r2SCAN+U+rVV10 gives orthorhombic W₂HI₂Br₃ (Ama2, No. 40) a density of 5.68 g/cm³ and an energy above competing phases of 97 meV/atom. HSE gives Li2BaTiO4 (I-42m) a computed band gap of 6.08 eV. r2SCAN+rVV10 gives cubic Cs₂NaVBr₆ (Fm3̄m, No. 225) a volume of 31.6 Å³ per atom. r2SCAN+U gives triclinic FeHfF₆ (P1̄, No. 2) a volume of 15.2 Å³ per atom. r²SCAN predicts that monoclinic Pd₂GaSi (P2₁, No. 4) has a computed band gap of 0.00 eV. GGA-PBE gives NaPt2B2 (Fddd) a volume of 15.2 Å³ per atom. r²SCAN predicts that tetragonal Zr₈B₃ (I4/mmm, No. 139) has a density of 5.80 g/cm³, an energy above competing phases of 237 meV/atom, a cohesive energy of 6.02 eV/atom and a states at Fermi level of 0.86 per eV per atom. HSE gives tetragonal Ra₂LaTaO₆ (I4/m, No. 87) a computed band gap of 4.99 eV. When MnSn2 (I4/mcm) is measured, the formation enthalpy is -27.4 kJ/mol, or -0.0947 eV/atom (tetragonal, 298 K). r²SCAN gives tetragonal MnSn₂ (manganese distannide) (I4/mcm, No. 140) a formation energy of 0.01 eV per atom. GGA-PBE predicts that hexagonal VIr₃ (P6₃/mmc, No. 194) has a density of 18.55 g/cm³, an energy above competing phases of -178 meV/atom, a cohesive energy of 7.36 eV/atom and a states at Fermi level of 0.39 per eV per atom. r2SCAN+rVV10 gives tetragonal CsCuF₄ (I4/mcm, No. 140) a density of 4.06 g/cm³, an energy above competing phases of 85 meV/atom and a cohesive energy of 3.57 eV/atom. GGA-PBE gives Ca3SiO (Pnma) a density of 2.59 g/cm³, an energy above competing phases of -16 meV/atom and a cohesive energy of 4.16 eV/atom. r²SCAN predicts that tetragonal Ti₂Cu₂In (P4/mbm, No. 127) has a net magnetic moment of 0.00 μB per atom. r2SCAN+rVV10 predicts that monoclinic W₃S₁₄ (Cm, No. 8) has a volume of 23.1 Å³ per atom. r²SCAN gives Re2Os2Pt (P63/mmc) a bulk modulus of 379 GPa. r²SCAN predicts that tetragonal HgZnS₂ (I4̄2d, No. 122) has a density of 6.10 g/cm³, an energy above competing phases of 22 meV/atom and a cohesive energy of 2.53 eV/atom. r²SCAN predicts that Gd3AlC (Pm-3m) has a largest atomic moment of 7.00 μB, a magnetisation of 0.00 T, a size of the spin polarisation at Fermi level of 0.0 % and a lead of parallel spins over the best other order of -14 meV per magnetic atom. r2SCAN+rVV10 predicts that tetragonal Ba₂As (I4̄2d, No. 122) has a net magnetic moment of 0.00 μB per atom. r²SCAN predicts that tetragonal SrCo₂P₂N (I4/mmm, No. 139) has a density of 5.83 g/cm³, an energy above competing phases of 39 meV/atom, a cohesive energy of 4.63 eV/atom and a states at Fermi level of 0.33 per eV per atom. HSE predicts that PbBiO2I (P4/mmm) has a computed least direct gap of 1.99 eV. r2SCAN+rVV10 gives monoclinic Cu₂HgSCl₂ (C2/m, No. 12) a net magnetic moment of 0.00 μB per atom. the Hubbard-I limit (on PBEsol, with multiplets scaled to measurement) predicts that Ce2O2(CN2) (P-3m1) has a f ion's valence in the Hubbard-I limit of 3 and an energy to bring an electron from the filled bands into the f shell, in the Hubbard-I limit of 6.7 eV. r²SCAN predicts that Sr3CrOsO7 (I4mm) has a largest atomic moment of 2.15 μB, a magnetisation of 0.00 T, a size of the spin polarisation at Fermi level of 0.0 % and a lead of parallel spins over the best other order of -138 meV per magnetic atom. r2SCAN+U gives rhombohedral ScVF₆ (R3̄, No. 148) (remark: the magnetic order is undecided) a largest atomic moment of 1.54 μB, a magnetisation of 0.21 T and a lead of parallel spins over the best other order of 0.0 meV per magnetic atom. r²SCAN gives NaBiTe2 (R-3m) a formation energy of -0.65 eV per atom. r²SCAN gives scheelite-type lead molybdate (species: O2) an energy to give off O2 of 5.51 eV per molecule and a mass that the first step gives off as O2 of 8.7 %. r²SCAN predicts that Tl-2212 (Tl-2212) has a formation energy of -1.71 eV per atom. r2SCAN+U gives CuVF5 (C2/c) a formation energy of -2.60 eV per atom. In the lab, AgBiTe2 (rocksalt (B1), Fm-3m) shows a band gap of 0.3 eV. GW (G0W0@HSE06) gives rhombohedral AgBiTe₂ (silver bismuth telluride) (R3̄m, No. 166) (start: HSE06) a computed band gap of 0.29 eV. r2SCAN+rVV10 gives monoclinic K₃₅F₃₉ (P2/m, No. 10) (remark: without LO-TO splitting) a highest zone-center phonon frequency of 576 cm⁻¹. r2SCAN+rVV10 gives LiSrSb (P-6m2) (no spin) a bulk modulus of 35 GPa. G0W0@r2SCAN gives K4SeBr2 (R-3m) a computed excess of the least direct gap over the band gap by G0W0, before the exciton of 0.11 eV.